{"compound": "Be3Mg3S8Zn2", "space_group": "C2/m, monoclinic", "system": "at 4 GPa", "method": "MACE-MPA-0 (machine-learned potential)", "cell volume per atom [Å³/atom]": 16}
{"compound": "Mn3HgS3Se", "space_group": "Pm", "method": "PET-OMat-S+D3(BJ) (machine-learned potential)", "cell volume per atom [Å³/atom]": 23}
{"compound": "AlBi2Tl", "space_group": "P4/mmm, tetragonal", "method": "GGA-PBE", "cell volume per atom [Å³/atom]": 29}
{"compound": "MgSnSeTe", "space_group": "P-6m2", "system": "at 0.5 GPa", "method": "rev-vdW-DF2", "cell volume per atom [Å³/atom]": 35}
{"compound": "GaLa2NiSb4", "space_group": "P-4m2, tetragonal", "method": "PET-OMat-S (machine-learned potential)", "cell volume per atom [Å³/atom]": 25}
{"compound": "rock-salt GaAs", "space_group": "Fm-3m", "method": "GGA-PBE", "cell volume per atom [Å³/atom]": 20, "measured": "GaAs (F-43m): volume = 22.59 Å³/atom (diffraction)"}
{"compound": "Au4Zn", "space_group": "R-3m", "method": "GGA-PBE", "cell volume per atom [Å³/atom]": 17}
{"compound": "ordered Hf0.5Ti0.5B", "space_group": "P2_1/m, monoclinic", "system": "+0.5% biaxial strain in the (001) plane", "method": "PET-OMat-S (machine-learned potential)", "cell volume per atom [Å³/atom]": 12}
{"compound": "ordered SnS1.5Se0.5", "space_group": "Cm, monoclinic", "system": "at 6 GPa", "method": "LDA", "cell volume per atom [Å³/atom]": 20}
{"compound": "Al3N7Sc4", "space_group": "R-3m, rhombohedral", "system": "+2% biaxial strain in the (0001) plane", "method": "MACE-MPA-0+D3(BJ) (machine-learned potential)", "cell volume per atom [Å³/atom]": 10}
{"compound": "BIn5N6", "space_group": "P31m, trigonal", "method": "GFN1-xTB (tight binding)", "cell volume per atom [Å³/atom]": 15}
{"compound": "alpha-boron", "system": "+1.5% uniaxial strain along [1-100]", "method": "CHGNet 0.3.0 (machine-learned potential)", "cell volume per atom [Å³/atom]": 7, "measured": "unstrained B (R-3m): volume = 7.32 Å³/atom (diffraction)"}